r2SCAN predicts that fcc Li has a Voigt-Reuss-Hill Poisson ratio ν_VRH of 0.319. When Li (bcc, Im-3m) is measured, the Poisson's ratio is 0.36 (polycrystal, derived from measured elastic moduli). PBEsol predicts that SnSi3O8 (space group C2) (remark: doubtful: two programs disagree under PBEsol) has a Voigt-Reuss-Hill Poisson ratio ν_VRH of -0.105 and a polycrystalline longitudinal sound velocity of 3.788 km s⁻¹. PBEsol gives beta-AlCo a Voigt-Reuss-Hill Poisson ratio ν_VRH of 0.236, a polycrystalline longitudinal sound velocity of 7.529 km s⁻¹, a transverse elastic wave velocity in the polycrystal of 4.424 km s⁻¹ and a Debye temperature derived from elastic moduli of 651.7 K. In experiments on AlCo (Pm-3m), the Debye temperature is 630 K (calorimetric, adiabatic low-temperature calorimetry). r2SCAN gives zinc-blende CdS (space group F-43m) a Voigt-Reuss-Hill Poisson ratio ν_VRH of 0.373, a polycrystalline longitudinal sound velocity of 4.209 km s⁻¹, a transverse elastic wave velocity in the polycrystal of 1.897 km s⁻¹ and a Debye temperature derived from elastic moduli of 216.5 K. Experimentally, CdS (P63mc) has a Poisson's ratio of 0.364 (isotropic average of measured elastic constants). Experimentally, CdS (hexagonal, P63mc) has a Debye temperature of 215 K. Experimentally, CdS (hexagonal, class 6mm, P63mc) has a transverse speed of sound of 1800 m/s (piezoelectrically stiffened shear mode v4D). Experimentally, CdS (hexagonal, point group 6mm, P63mc) has a longitudinal speed of sound of 4500 m/s, or 4.5 km/s (single crystal, extensional mode).